PbSn2I6 in R-3m / HSE06 with spin-orbit coupling / conduction-band-edge spin splitting calculated with HSE06: 0.000 meV / energy gap E_g from the HSE06 hybrid functional with spin–orbit interaction: 1.86 eV / spin splitting at the top of the valence band with the HSE06 hybrid functional: 0.000 meV / Rashba parameter at the conduction band minimum (HSE06): 0.00 eV Å / HSE06 Rashba coefficient α_R at the VBM: 0.00 eV Å / HSE06 lowest direct band gap minus fundamental band gap, both including spin–orbit coupling: 0.00 eV
CuRu₂Li₃Si₂ in R3̄m, rhombohedral / DFT-PBEsol / calculated density: 5.66 g/cm3 / DOS at the Fermi level: 0.20 per eV per atom
ScBi₂KO₆ in R3, rhombohedral / DFT-r2SCAN / formation enthalpy: -1.91 eV/atom
Pd₂ThB₂C in I4/mmm, tetragonal / DFT-PBEsol / Allen–Dynes logarithmic average frequency: 20.5 meV / intrinsic London penetration depth: 51 nm / ξ_clean: 33 nm / spread of SC gap Δ(k) over the FS: 72 % / product λ⟨ω²⟩ of EPC constant and mean square phonon frequency: 987 meV²
HfNaSe₂ in P3̄m1, trigonal / DFT (LDA) / volume per atom: 20.9 Å³ per atom
FeAsTe in P2₁/c, monoclinic / DFT-r2SCAN / calculated density: 7.98 g/cm3 / E_hull (compound itself excluded from the hull): -4 meV per atom / cohesive energy: 3.38 eV/atom; vs measured: density 7.98 g/cm³ (arsenopyrite type, 298 K, X-ray density)
Al₄AgPd in P4/mmm, tetragonal / r2SCAN, for the best-conducting or the mean polarisation / lowest plasmon energy for the most conductive or the average polarisation: 2.37 eV
YNaI₃ in P6̄c2, hexagonal / r2SCAN+rVV10 / volume per atom: 35.9 Å³ per atom
antifluorite Rb2O in Fm-3m / DFT-r2SCAN / volume per atom: 25.6 Å³ per atom; vs measured: volume 25.52 Å³/atom (diffraction)
KGe₂As₂ in R3̄m, rhombohedral / r2SCAN+rVV10 / volume per atom: 25.6 Å³ per atom
Y2IrGe2 in C2/m / r2SCAN+rVV10, from the Fermi surface / ⟨ω_p⟩: 2.92 eV
BaLa2MgO5 in I4/mcm / DFT-r2SCAN / calculated band-gap energy: 3.97 eV
SrBaNH in P3m1, trigonal / r2SCAN+rVV10 / calculated density: 4.76 g/cm3 / cohesive energy: 3.57 eV/atom
SnKSb in R3m, rhombohedral / r2SCAN+rVV10 / CBM effective mass: 0.29 m₀
PbMg₂Xe in R3̄m, rhombohedral / HSE06 with spin-orbit coupling / HSE06 band gap including spin–orbit coupling: 0.00 eV / signed inversion gap at the HSE06 level (positive if normal, negative if inverted): 0.01 eV / topological gap (HSE06): 0.00 eV
Na2MgSiS4 in C2 / DD-r2SCANH / calculated band-gap energy: 5.69 eV